Calculated properties

compound, space group, theory, mean atomic volume [Å3/atom], measured
trigonal AlSeF₇, P3, r2SCAN, 15.8, -
rhombohedral FeMn₃Si₄, R3, r2SCAN, 11.6, -
orthorhombic Ga₂FeMn, Pmmn, r2SCAN, 13.4, -
orthorhombic Au₃Ag₅Si₂, Cmcm, r2SCAN, 18.2, -
triclinic TiFe₃O₆, P1, r²SCAN+U, 10.3, -
La3Zr5Ta2, P4/mmm, r2SCAN, 25.7, -
hexagonal AlTe, P6₃/mmc, r²SCAN+rVV10, 31.4, -
monoclinic B₃C₁₀N₃, Cm, r2SCAN, 9.3, -
monoclinic Pt₂Y₂Te₅, C2/m, r²SCAN+rVV10, 29.3, -
orthorhombic NiMn₅Hf₄Si₂, Amm2, r2SCAN, 14.9, -
monoclinic MnWO₇Se, P2₁/c, r²SCAN+U+rVV10, 11.9, -
orthorhombic ZrP₂, Pnma, r²SCAN+rVV10, 16.7, volume 16.69 Å³/atom (diffraction)
monoclinic AlTaCu₂, P2₁, r2SCAN, 13.7, -
AgTaS3, Cmcm, r²SCAN+rVV10, 18.4, volume 18.39 Å³/atom (diffraction)
tetragonal Ti₅Ba₂O₉, P4/mmm, PBEsol, 12.1, -
hexagonal Te₂SO₃, P6̄m2, r²SCAN+rVV10, 25.5, -